Compound, Space group, Theory, Remark, Average volume per atom [Å³ per atom], experiment
Sn3SbAs2, Immm, LDA, -, 24.4, -
Zr3C, P6322, MACE-MPA-0 (machine-learned potential), -, 18.8, -
Mg6AsP3, "R-3m, no. 166", PBEsol, -, 21.9, -
CdMnTe2, "P-3m1, no. 164", PBE, -, 26.8, -
B19 TiPt, "Pmma, no. 51", PBEsol, -, 15.1, TiPt (Pm-3m): volume = 16.26 Å³/atom (diffraction)
Zn2SeTe, "P3m1, no. 156", PET-OMAD-S (machine-learned potential), -, 25.2, -
Si4SnGe3, "Pm, no. 6", PBE, -, 23.4, -
ScInO3, "R3c, no. 161", LDA, -, 11.9, -
Pb2SSe, "R-3m, no. 166", PBEsol, -, 26.9, -
Y3Ti5CdSi6, "P31m, no. 157", PBEsol, -, 20.5, -
ZnCd3O4, "P-43m, no. 215", PBEsol, -, 15.1, -
ScInN2, "R-3m, no. 166", PBEsol, -, 11.9, -
AgCu3O2, R-3m, PBE, -, 15.0, -
CoNi2Al3, "P-3m1, no. 164", PBEsol, -, 11.6, -
Sc3CuAu2Si3, "Amm2, no. 38", vdW-DF2, -, 18.3, -
K2PbPCl, "Cmmm, no. 65", PBE+D3, "doubtful: the k-mesh, or the interpolation on it, may be too coarse", 33.9, -
AlB5As6, Pm, PBE, -, 15.5, -
MoV3O8, Cm, r2SCAN, -, 11.8, -
Ta2VMn3Sn2, "Amm2, no. 38", PET-OMat-S (machine-learned potential), -, 16.5, -
Sn2AsP, "P4/mmm, no. 123", PBE, -, 23.2, -
3C-SiC, F-43m, LDA, -, 10.1, volume = 10.35 Å³/atom (diffraction)
In4SbAs3, "P-43m, no. 215", PET-OMAD-S (machine-learned potential), -, 29.8, -
Cd, "I4/mmm, no. 139", PBEsol, -, 21.4, Cd (P63/mmc): volume = 21.59 Å³/atom (diffraction)
BaSnF4, "P4/nmm, no. 129", PBE+D3(BJ), -, 17.6, -
Nb2CP MAX phase, -, PET-OMat-S (machine-learned potential), -, 13.8, -
InGaPSb, P3m1, PET-MAD-S 1.6 (machine-learned potential), -, 27.4, -
K2Na2OCl2, "I4/mmm, no. 139", PBEsol, doubtful: it relaxed to a cell whose proportions differ from the given one's by over 8%, 26.1, -
InSn, "C2/m, no. 12", SevenNet-l3i5 (machine-learned potential), -, 27.6, -
GeSi2C2Sn, "Cm, no. 8", PET-OMAD-S (machine-learned potential), -, 15.1, -
Na2Cd3Se4, "P-43m, no. 215", PET-OMAD-S (machine-learned potential), -, 27.8, -
Al2AsPO8, "I-4, no. 82", PBEsol, -, 16.1, -
Cd2HgS2Se, P3m1, PET-OMAD-S (machine-learned potential), -, 26.0, -